We ran rev-vdW-DF2 on CrNbSe4 in P-6m2 (remark: doubtful) and found that its density is 6.407 g/cm³, its mean distance to the nearest neighbour is 2.523 Å, its lattice constant a is 3.348 Å, its lattice constant c is 12.30 Å and its mean distance from the Cr site to its 6 nearest neighbours is 2.461 Å.
When CsCl-type RhIn in Pm-3m is calculated with GGA-PBEsol, the density is 11.13 g/cm³, the mean distance to the nearest neighbour is 2.763 Å, the lattice constant a is 3.190 Å and the mean distance from the Rh site to its 8 nearest neighbours is 2.763 Å. As measured, it has a = 3.196 Å (diffraction).
When tetragonal IrHfCaSrO6 in I-4 is calculated with GGA-PBEsol, the density is 7.932 g/cm³, the mean distance to the nearest neighbour is 2.101 Å, the lattice constant a is 5.563 Å, the lattice constant c is 8.042 Å and the mean distance from the Ir site to its 6 nearest neighbours is 1.992 Å.
We ran r²SCAN on trigonal Cd2BaSb2 in P-3m1 and found that its density is 6.136 g/cm³, its mean distance to the nearest neighbour is 3.031 Å, its lattice constant a is 4.819 Å, its lattice constant c is 8.150 Å and its mean distance from the Sb site to its 4 nearest neighbours is 2.929 Å. Experimentally, it has a = 4.77, c = 8.08 Å (single crystal, single-crystal X-ray diffraction).